DFT results

* Zr3NiAuCuAl3 (space group P-6): EAM (force field) lowest optical phonon at the zone centre (negative if imaginary) 69.63 cm⁻¹
* Sr2PdAl (space group R3m, rhombohedral): GGA-PBEsol density of states within about 0.2 eV of the Fermi level 0.803 states/eV per atom, mean Fermi velocity 4.109 10⁵ m/s, shear modulus (Hill average) 6.43 GPa, Young's modulus (Hill average) 17.74 GPa, elastic constant C11 45.49 GPa, elastic constant C12 33.78 GPa
* cubic Laves phase TiCr2, (001) biaxial strain, ε_∥ = +3%, ε_⊥ = 0: OFR2 density of states within about 0.2 eV of the Fermi level 0.552 states/eV per atom, energy relative to the unstrained cell 31.59 meV/atom, mean in-plane stress, positive in tension 12.52 GPa
* half-Heusler TaIrGe: GGA-PBEsol calculated band gap 0.90 eV [lab value: band gap 1.64 eV (cubic half-Heusler (LiAlSi-type), ceramic, 300 K, UV-vis diffuse reflectance)]
* VPd3 (space group Pm-3m, cubic): r2SCAN meta-GGA net magnetic moment 0.34 μB per atom
* alpha-silicon nitride (space group P31c, trigonal), (11-20) biaxial strain, ε_∥ = +4.5%, ε_⊥ = 0: GGA-PBEsol (remark: doubtful: the cell isn't fully relaxed) energy relative to the unstrained cell 68.09 meV/atom, mean in-plane stress, positive in tension 21.10 GPa
* nickel monoboride (space group Pnma, orthorhombic): r2SCAN meta-GGA (remark: doubtful: it includes the strain energy of another functional's geometry) formation energy -0.24 eV per atom [lab value: NiB (Cmcm): formation enthalpy -46 kJ/mol (quoted from thermochemical reference data)]
* lithium metathioborate (space group I-42d, tetragonal): r2SCAN meta-GGA hole mass (harmonic mean over directions) 0.495 m_e
* RbK3S2 (space group P-4m2, tetragonal): B1WC calculated smallest direct gap 3.274 eV
* In7P5As2 (space group R3m): SevenNet-l3i5+D3(BJ) (machine-learned potential) shear modulus (Hill average) 31.68 GPa, Young's modulus (Hill average) 81.71 GPa, elastic constant C11 111.9 GPa, elastic constant C12 44.77 GPa, elastic constant C13 39.11 GPa, elastic constant C33 112.4 GPa
* WPt3 (space group P63/mmc, hexagonal): r2SCAN meta-GGA (remark: doubtful) density of states within about 0.2 eV of the Fermi level 0.554 states/eV per atom
* InAl2N3 (space group P3m1, trigonal): GGA-PBEsol volume 12.1 Å³ per atom
* LiSr2NSe (space group P4/mmm, tetragonal): SevenNet-l3i5 (machine-learned potential) bulk modulus 46 GPa
* Rb2AuAgSe2 (space group C2/m, monoclinic): BEEF-vdW lowest optical phonon at the zone centre (negative if imaginary) 20.37 cm⁻¹
* YZrF6 (space group Fm-3m, cubic), keeping the ScZrF6 lattice: r2SCAN meta-GGA calculated band gap 0.00 eV
* Mn3Ir (space group Pm-3m, cubic): GAM density of states within about 0.2 eV of the Fermi level 0.586 states/eV per atom, mean Fermi velocity 4.159 10⁵ m/s, spin polarisation near the Fermi level -30.56 %, largest spin moment on one atom 4.051 μB [lab value: ordered moment 2.6 μB (L12 (AuCu3 type), for Mn)]